Simulation summary

Task: estimate the PBE0 result for SrCaO4 [C2] (+3% biaxial strain in the (001) plane).
Answer: calculated smallest direct gap 6.276 eV

Q: What does AM05 give for Au2HgSnTe4 [I-42m]?
A: The calculated band gap is 0.0 eV.

Q: What does PBEsol give for NbRuZn [P6₃/mmc, No. 194] (remark: doubtful: the cell is unstable against strain in DFT)?
A: The elastic constant C11 is 224.4 GPa, the elastic constant C12 is 304.1 GPa, the elastic constant C13 is 99.56 GPa, the elastic constant C33 is 441.4 GPa and the elastic constant C44 is -15.58 GPa.

Q: What does PBEsol+D3(BJ)-ATM give for L10 VIr (remark: without LO-TO splitting)?
A: The highest zone-center phonon frequency is 260 cm-1.

Task: estimate the LDA result for BaSrGaGe [Amm2].
Answer: density of states within about 0.2 eV of the Fermi level 0.627 states/eV per atom and mean Fermi velocity 2.503 10⁵ m/s

Task: estimate the PBEsol result for Cs3AgO [P63/mmc].
Answer: static dielectric constant 12

Q: What does evGW0@r2SCAN give for B3 BeSe (-2.4% biaxial strain in the (111) plane)?
A: The calculated band gap is 3.9 eV.
As measured, unstrained BeSe (F-43m) has a band gap of 4.0 eV.

Task: estimate the PBEsol+D3(BJ) result for 6H-SiC [P63mc] (-1% biaxial strain in the (10-10) plane).
Answer: volume 10 Å³/atom
In experiments on unstrained SiC (6-layer polytype, P63mc), the volume is 10.36 Å³/atom (diffraction).

Q: What does PBEsol give for In₃Al₂P₄Sb [Imm2, No. 44]?
A: The lowest optical phonon at the zone centre (negative if imaginary) is 40.39 cm⁻¹.

Q: What does PBEsol give for Ca2P2O7 [C2/m]?
A: The volume is 13 Å³/atom.
In experiments on Ca2P2O7 (P41), the volume is 12.27 Å³/atom (diffraction).

Q: What does HSE06 give for CuIn₄ [Pm3̄m, No. 221] (remark: doubtful: it includes the strain energy of another functional's geometry)?
A: The formation energy is 0.1 eV/atom.

Task: estimate the PBEsol result for ordered Sn₀.₅Si₀.₅O₂ [Cmmm, No. 65] (+3% shear strain between [001] and [010]).
Answer: energy relative to the unstrained cell 2.252 meV/atom and shear stress 2.414 GPa